formula, space group, case, functional, remark, result, measured
ordered Sc₀.₅Al₀.₅N, R3m, (0001) in-plane biaxial strain of +2%, r2SCAN, -, "energy relative to the unstrained cell 10.03 meV/atom; mean in-plane stress, positive in tension 6.386 GPa", -
CuTlO₂, R3̄m, -, LDA, -, volume 14.9 Å³/atom, -
ZnSnPAs, I212121, -, LDA, doubtful: it includes the strain energy of another functional's geometry, formation energy -0.16 eV/atom, -
PtPdNi2Si2, P4mm, -, r2SCAN, -, lattice constant a 3.543 Å; lattice constant c 6.020 Å; density 10.44 g/cm³; mean distance to the nearest neighbour 2.319 Å; shortest distance from Pt to its first shell of neighbours 2.374 Å; longest distance from Pt to its first shell of neighbours 2.992 Å, -
HgSe, P42/mnm, -, PBEsol+D3, -, highest zone-centre vibration of the computed cell 209.9 cm⁻¹, -
PdPt₃Zn₄, P4/mmm, -, HISS, -, density of states within about 0.2 eV of the Fermi level 0.153 states/eV per atom, -
rubidium hexachlorozirconate, R3̄, (112̄0) in-plane biaxial strain of +1.2%, r2SCAN+D3(BJ), without LO-TO splitting, highest zone-center phonon frequency 331 cm-1, -
ordered SrS₀.₅Se₀.₅, R3̄m, -, PET-OMAD-S (machine-learned potential), without LO-TO splitting, highest zone-center phonon frequency 207 cm-1, -
TiNi₄Al₅, P4/mmm, keeping the CoNi₄Al₅ lattice, HSE06, -, density of states within about 0.2 eV of the Fermi level 0.313 states/eV per atom, -
MgZrRhZn, F4̄3m, -, rSCAN, -, density of states within about 0.2 eV of the Fermi level 0.654 states/eV per atom; mean Fermi velocity 4.397 10⁵ m/s, -
Ga₇AlAs₇P, R3m, -, PBEsol, -, formation energy -0.34 eV/atom, -
ZnSc3Ru2, P4/mmm, -, PBEsol+SOC, -, density of states within about 0.2 eV of the Fermi level 0.640 states/eV per atom, -
Ba₂B₂S₅, P1, -, HSE06, -, calculated band gap 3.68 eV, -
Sr₂MgCu, P4mm, -, r2SCAN, -, density 3.449 g/cm³; mean distance to the nearest neighbour 3.102 Å; lattice constant a 3.719 Å; lattice constant c 9.157 Å; mean distance from the Cu site to its 4 nearest neighbours 2.847 Å, -
VCu, Pm3̄m, -, LDA+SOC, -, density of states within about 0.2 eV of the Fermi level 1.118 states/eV per atom, -
EuPdGe₃, I4mm, keeping the EuNiGe₃ lattice, PBEsol+U+SOC, -, net magnetic moment 1.38 μB/atom, -
Y2AlSi2, C2/m, -, HSE06, -, volume 20.2 Å³/atom, Y2AlSi2 (Immm): volume = 20.17 Å³/atom (diffraction)
SnGeSiN₄, Imma, -, MS0, -, calculated band gap 1.41 eV, -
Ti3HfCN3, P4/mmm, -, SevenNet-l3i5 (machine-learned potential), -, volume 10.4 Å³/atom, -
Hg4Se3S, Amm2, at 1 GPa, MACE-MPA-0 (machine-learned potential), without LO-TO splitting, highest zone-center phonon frequency 223 cm-1, -
Cd₃Zn₂Se₂Te₃, R3m, -, HSE06, -, lattice constant a 4.402 Å; lattice constant c 53.99 Å; density 5.547 g/cm³; mean distance to the nearest neighbour 2.640 Å; shortest distance from Se to its first shell of neighbours 2.469 Å; longest distance from Se to its first shell of neighbours 2.683 Å, -
SrHgIn₂Ge, I4mm, -, BEEF-vdW, without LO-TO splitting, highest zone-center phonon frequency 160 cm-1, -
Zr6GaSb, Pm-3, on the lattice of Ta6GaSb, r2SCAN, -, mean distance to the nearest neighbour 2.621 Å; mean distance from the Zr site to its 14 nearest neighbours 3.036 Å, -
ordered Ge₀.₂₅Si₀.₇₅, Pmma, -, r2SCAN, -, lattice constant a 3.886 Å; lattice constant b 3.888 Å; lattice constant c 10.97 Å; density 3.144 g/cm³; mean distance to the nearest neighbour 2.370 Å; shortest distance from Si to its first shell of neighbours 2.362 Å, -